- K2NiF4-type Rb2MnF4: r2SCAN meta-GGA (remark: not the ground state) lowest optical phonon frequency at Γ (imaginary shown as negative) 72.29 1/cm
- BSi2P (I-42d), at 2 GPa: r2SCAN meta-GGA lowest optical phonon frequency at Γ (imaginary shown as negative) 215.5 1/cm
- Pb2O3 (P21/c): r2SCAN meta-GGA lowest optical phonon frequency at Γ (imaginary shown as negative) 40.66 1/cm, ⟨ε∞⟩ 6.519, n_avg (long-wavelength limit, mean over directions) 2.553
- Ru2InSn (P4/mmm): PET-OMAD-S (machine-learned potential) lowest optical phonon frequency at Γ (imaginary shown as negative) 110.5 1/cm
- Ba2AlNbO6 (Fm-3m), lattice parameters set to Ba2AlBiO6 values: HSE06 hybrid DFT lowest optical phonon frequency at Γ (imaginary shown as negative) 124.1 1/cm
- ordered Ag2AuTa0.5Nb0.5S4 (P-4m2): DFT (PBEsol) lowest optical phonon frequency at Γ (imaginary shown as negative) 23.02 1/cm
- Ta2VRh (P4/mmm): PET-OMat-S (machine-learned potential) lowest optical phonon frequency at Γ (imaginary shown as negative) 101.6 1/cm
- SrCr2C2 (I4/mmm): MACE-MPA-0 (machine-learned potential) lowest optical phonon frequency at Γ (imaginary shown as negative) 47.09 1/cm
- layered LiCoO2 (R-3m), +3.6% uniaxial strain along [1-100]: DFT (PBEsol) lowest optical phonon frequency at Γ (imaginary shown as negative) 193.0 1/cm, isotropic average of the lattice thermal conductivity tensor at 300 K 21.46 W/m·K, κ_lat ⊥ c at 300 K 29.28 W/m·K, phonon thermal conductivity along the c-axis at 300 K 5.824 W/m·K, average lattice thermal conductivity of the isotopically pure crystal at 300 K 21.81 W/m·K [experimental value: unstrained LiCoO2 (R-3m): thermal conductivity 4 W/(m K) (polycrystal, 280 K, steady-state)]
- ordered InP0.8Sb0.2 (I-4): PET-OMat-S (machine-learned potential) lowest optical phonon frequency at Γ (imaginary shown as negative) 60.67 1/cm, isotropic average of the lattice thermal conductivity tensor at 300 K 16.66 W/m·K, κ_lat ⊥ c at 300 K 17.05 W/m·K, phonon thermal conductivity along the c-axis at 300 K 15.88 W/m·K, average lattice thermal conductivity of the isotopically pure crystal at 300 K 16.75 W/m·K
- CuAl3As2Te2 (P-4m2): SevenNet-l3i5 (machine-learned potential) lowest optical phonon frequency at Γ (imaginary shown as negative) 52.50 1/cm
- C3BrN (P21/m), under 3 GPa pressure: HSE06+D3 lowest optical phonon frequency at Γ (imaginary shown as negative) 63.32 1/cm